Task: estimate the GFN1-xTB (tight binding) result for Al4As2PSb in R3m (-0.5% uniaxial strain along [0001]).
Answer: atomic volume 22.4 A^3/atom

Task: estimate the PBE result for Ba2TiTaO6 in P4/mmm.
Answer: bulk elastic modulus 158 GPa

Q: What does rev-vdW-DF2 give for hexagonal GST-147 (+2.4% biaxial strain in the (0001) plane)?
A: The atomic volume is 32.3 A^3/atom.

Task: estimate the PBE result for Cd3STe2 in P3m1.
Answer: atomic volume 33.2 A^3/atom

Q: What does LDA give for BaFe2S4 (barium iron sulfide) in I4/m (-1.5% uniaxial strain along [001], other dimensions held) (remark: doubtful: the average over energy may be far from the value at the Fermi level itself, and can even change the other way)?
A: The near-Fermi-level density of states (DOS, window half-width ≈ 0.2 eV) is 0.599 states/eV per atom.

Task: estimate the r²SCAN result for Mo2Ga3 intermetallic in P4/m (on the lattice of Ta2Ga3).
Answer: near-Fermi-level density of states (DOS, window half-width ≈ 0.2 eV) 0.809 states/eV per atom

Task: estimate the PBEsol result for Rb3Y2P3 in R-3m.
Answer: unit cell dimension a 8.806 Å, length of lattice vector c 14.87 Å, ρ_calc 2.629 g/cm3 and avg. NN distance rNN 2.970 Å

As measured, InN (P63mc) has a volume of 15.39 Å³/atom (diffraction).
Task: estimate the r²SCAN result for B1 indium nitride.
Answer: atomic volume 12.6 A^3/atom

Task: estimate the PET-OMAD-S (machine-learned potential) result for HfTaC2 in R-3m (+1.6% uniaxial strain along [1-100]).
Answer: atomic volume 11.6 A^3/atom

Task: estimate the PBE result for In3GaAlSb5 (indium gallium aluminum antimonide) in Cm (-3% biaxial strain in the (100) plane).
Answer: unit cell dimension a 15.20 Å, b-axis lattice constant 4.444 Å, length of lattice vector c 10.86 Å, ρ_calc 5.365 g/cm3, avg. NN distance rNN 2.711 Å and smallest first-neighbour distance of gallium 2.643 Å

Task: estimate the PBE+D3(BJ) result for In4Se3S in P3m1 (remark: without LO-TO splitting).
Answer: highest Γ-point phonon frequency 260 cm-1

Q: What does LDA give for a nanosheet of platinum ditelluride (PtTe2)?
A: The electron affinity χ is 4.13 eV.

Task: estimate the HSE06@PBE result for a nanosheet of BiInSe3 (bismuth indium selenide) (+3.6% uniaxial strain in its plane, at right angles to a shortest lattice vector).
Answer: computed bandgap 1.29 eV

Task: estimate the PBE result for a nanosheet of GeS8Sn3 (+1% uniaxial strain along a shortest lattice vector).
Answer: E_strained − E_unstrained 0.788 meV/atom and uniaxial stress (tension positive) 0.641 N/m

Task: estimate the PBEsol result for BaSrHf2O6 in Fm-3m (-3% biaxial strain in the (001) plane).
Answer: atomic volume 13.5 A^3/atom

Q: What does PBE give for CaTaO3 (calcium tantalum oxide) in Pm-3m (remark: doubtful: it includes the strain energy of another functional's geometry)?
A: The formation energy per atom is -2.85 eV per atom.

Task: estimate the PET-MAD-S 1.6+D3(BJ) (machine-learned potential) result for In4S2SeTe in P3m1.
Answer: elastic stiffness c44 9.49 GPa

Task: estimate the AM05+U result for MnSe in R-3m (+1.5% biaxial strain in the (0001) plane).
Answer: maximum local spin moment 4.479 μ_B

Task: estimate the SevenNet-0 (machine-learned potential) result for SrAl2ZrO6 (strontium aluminum zirconium oxide) in P4/mmm.
Answer: formation energy per atom -2.94 eV per atom

Task: estimate the optB86b-vdW result for TaWO4 (tantalum tungsten oxide) in P-6m2 (+0.75% biaxial strain in the (0001) plane).
Answer: near-Fermi-level density of states (DOS, window half-width ≈ 0.2 eV) 0.497 states/eV per atom

Task: estimate the MACE-MPA-0 (machine-learned potential) result for W4CoAl7 in Imm2.
Answer: lowest zone-centre optic mode frequency (negative when imaginary) 44.76 cm-1

Task: estimate the PET-OMat-S (machine-learned potential) result for B2InN7Sc4 in Cm.
Answer: atomic volume 11.8 A^3/atom

Task: estimate the MACE-MPA-0 (machine-learned potential) result for CN2Nb3 in R32 (remark: without LO-TO splitting).
Answer: highest Γ-point phonon frequency 506 cm-1

Q: What does RPBE give for O8Si3Sn in P3 (remark: doubtful: it includes the strain energy of another functional's geometry)?
A: The formation energy per atom is -2.06 eV per atom.